Calculations on the point defect H(O) in SrCa2TeO6 in R-3 (1 in 18) with DD-r²SCANH yield a calculated gap between filled and empty levels of 2.966 eV, a net spin moment of the cell of 1 μB and a largest spin moment on one atom of 0.142 μB. Calculations on the point defect Ag(Ni) (5-fold site) in Sr2MnNi3Ge4 in C222 (1 in 9) with WC yield a density of states within about 0.4 eV of the Fermi level of 0.605 states/eV per atom, a spin polarisation near the Fermi level of 1.55 %, a net spin moment of the cell of 8.832 μB and a largest spin moment on one atom of 3.204 μB. Calculations on the point defect Sn(Co) in L12-ordered CoPt3 (1 in 8) with DFT-r2SCAN yield a density of states within about 0.4 eV of the Fermi level of 0.787 states/eV per atom, a spin polarisation near the Fermi level of -14.90 %, a net spin moment of the cell of 21.15 μB and a largest spin moment on one atom of 2.299 μB. Calculations on a two-dimensional crystal of HfSn2S3Se3 in R3 (1 layer) with r²SCAN+D3(BJ)-ATM (remark: doubtful) yield an electron affinity of 5.59 eV. With optB86b-vdW, we obtain for Mn2PtAg in F222 a net magnetic moment of 2.04 μB/atom. Calculations on the (0 0 1) Co2PdNi6 surface in C2/m (21.3 Å film) with DFT-r2SCAN (remark: doubtful: it includes the strain energy of another functional's geometry) yield a surface energy of 2.68 J/m2. Calculations on V3W3Mo in P-1 with MVS yield a density of states within about 0.4 eV of the Fermi level of 0.725 states/eV per atom. With DD-RSH-CAM, we obtain for InGaS3 in P61 a calculated widest gap near the Fermi level of 3.713 eV and a calculated gap between filled and empty levels of 3.713 eV. In experiments on it, the band gap is 2.73 eV (imaging spectroscopic ellipsometry). Calculations on the (1 0 0) TaWMo surface in I4mm (12.7 Å film) with HISS+SOC yield a density of states within about 0.2 eV of the Fermi level of 0.540 states/eV per atom. With PET-MAD-S 1.6 (machine-learned potential), we obtain for the (1 0 1) CaRuAsF surface in P4/nmm (10.8 Å film) a surface energy of 1.21 J/m2. With DFT-r2SCAN, we obtain for the point defect As(Te) (site 1 of 2) in InSbTe2 in R3m (1 in 14) a lattice constant a of 4.328 Å, a lattice constant c of 23.86 Å, a mean distance from the doped site to its 6 nearest neighbours of 2.964 Å and a change in volume per atom of -3.722 %. Calculations on the (001) surface of Pd2Al in I4/mmm (14.8 Å film) with PET-MAD-S 1.6 (machine-learned potential) yield a surface energy of 1.40 J/m2. With MS-PBEl, we obtain for a neutral Se vacancy (6-fold site) in In6Se3S2 in C2/m (33-atom cell) a density of states within about 0.4 eV of the Fermi level of 0.316 states/eV per atom. With DFT (LDA), we obtain for GaAl3B4CN7 in P1 (far pair) (remark: doubtful: it includes the strain energy of another functional's geometry) an interaction energy of the pair (negative for attraction) of -1.656 eV. With PBEsol+DMFT, we obtain for L10 CoNi a largest lasting moment of a d shell in the paramagnet of 1.027 μB, a largest instantaneous moment of a d shell of 1.668 μB and a mass enhancement of the quasiparticles of 2.432. Calculations on a two-dimensional crystal of W2ReS6 in Cm (1 layer) with r²SCAN+D3(BJ) yield a mean distance to the nearest neighbour of 2.390 Å, a height between the outermost atoms of 3.095 Å, a lattice constant a of 3.243 Å and a lattice constant b of 16.47 Å. With DFT-r2SCAN, we obtain for the point defect Ge(As) in BaNi2As2O8 in R-3 (1 in 8) a net spin moment of the cell of 15 μB and a largest spin moment on one atom of 1.676 μB. With r²SCAN-L, we obtain for the point defect Bi(Mo) (site 2 of 5) in Ta2WMo5N8 in P3m1 (20% Bi) a density of states within about 0.4 eV of the Fermi level of 0.427 states/eV per atom. Calculations on the point defect Pb(Sn) (site 2 of 2) in TiSn4S10 in P-3m1 (1 in 16) with r²SCAN+D3(BJ) yield a lattice constant a of 3.626 Å, a lattice constant c of 29.49 Å, a mean distance from the doped site to its 6 nearest neighbours of 2.631 Å and a change in volume per atom of 0.455 %. With DFT-PBEsol, we obtain for the (11-20) layered LiRhO2 surface (7.6 Å film) a calculated band gap of 0.00 eV. With rev-vdW-DF2, we obtain for a two-dimensional crystal of HfVS2Te2 in P2/m (2 layers) a net magnetic moment of 0.20 μB/atom. With DFT (LDA), we obtain for the (100) surface of ZrTiO4 in P-421m (11.8 Å film) a calculated smallest direct gap of 2.595 eV. In the lab, bulk ZrTiO4 (alloy, Pbcn) shows a band gap of 3.65 eV (diffuse reflectance at room temperature). With DFT-r2SCAN, we obtain for the (101) surface of CaAuBi2 in P4/nmm (12.6 Å film) a surface energy of 0.40 J/m2. With r²SCAN+SOC, we obtain for the (10-10) surface of CaHgSn in P63mc (12.5 Å film) (remark: doubtful: it includes the strain energy of another functional's geometry) a surface energy of 1.00 J/m2. Calculations on a slab model of the (100) surface of LaPtAuSi2 (about 11 Å thick (on the ordered crystal's own axes), with Zn for the outermost Au) with HISS+SOC yield a work function of 4.22 eV. Calculations on Ba3In2O5Se in P4/mmm with GW (G0W0 from r²SCAN) yield a calculated widest gap near the Fermi level of 1.947 eV and a calculated gap between filled and empty levels of 1.947 eV. With DFT-r2SCAN, we obtain for the point defect Ag(Cu) (site 2 of 4) in Y3Cu8Ga in Cm (1 in 24) a lattice constant a of 8.877 Å, a lattice constant b of 5.128 Å, a lattice constant c of 8.960 Å, a mean distance from the doped site to its 6 nearest neighbours of 2.670 Å and a change in volume per atom of 1.285 %. Calculations on the (110) surface of Rb2KOCl in Cmcm (7.9 Å film) with DFT-HSE06 yield an electron affinity of 0.78 eV. Calculations on the neutral point defect Va(Sb) (site 2 of 2) in Al3PAsSb in C222 (72-atom cell, from the pure elements) with DFT-r2SCAN yield a formation energy of 2.55 eV. Calculations on Bi substituting for Sn in MgLaSn in P63/mmc (1 in 12) with DFT-PBEsol yield a density of states within about 0.4 eV of the Fermi level of 0.388 states/eV per atom. With PBEsol+D3, we obtain for LaAu2ZnGa in I-4m2 a density of states within about 0.2 eV of the Fermi level of 0.640 states/eV per atom. With DFT-r2SCAN, we obtain for the point defect Pb(Al) in Ti5NbAl2C4 in P-3m1 (25% Pb) a lattice constant a of 3.114 Å, a lattice constant c of 18.73 Å, a mean distance from the doped site to its 12 nearest neighbours of 3.068 Å and a change in volume per atom of 1.980 %.